## ordered Hf0.5Ti0.5C (R-3m), neutral antisite Ti on the Hf sublattice, 28-atom cell, from the pure elements
PET-OMAD-S (machine-learned potential) results
formation energy: 0.2 eV

## ordered In0.75Ga0.25P (Amm2)
PBEsol results
calculated bandgap: 0.5 eV
measured: In0.75Ga0.25P (P63mc): band gap = 1.6 eV (nanostructure, 10 K, photoluminescence assigned to band-to-band emission)

## RuCuAl4 (R-3m), In atom occupying an Al lattice site (10-fold site), 1 in 16
PBEsol results
substitution energy: 0.9 eV

## lead diiodide (P42/mnm), (0 0 1) facet, 4.7 Å film
MACE-MPA-0 (machine-learned potential) results
surface energy σ: 0.1 J m⁻²

## germanium (P43212), (0 0 1) facet, 7.0 Å film, hydrogen-capped
HSE06@PBE results
EA: 3.4 eV

## nickel monoaluminide (R-3m)
EAM (force field) results
mean atomic volume: 12 Å3/atom
measured: NiAl (Pm-3m): volume = 11.96 Å³/atom (diffraction)

## Ti2CTe2 (I4/mmm), free-standing 2D crystal, 2 layers
LDA results
near-Fermi-level density of states (DOS, window half-width ≈ 0.2 eV): 0.803 states/eV per atom

## LiBi7SbInTe14 (Pm)
PBE+D3(BJ) results
mean atomic volume: 32 Å3/atom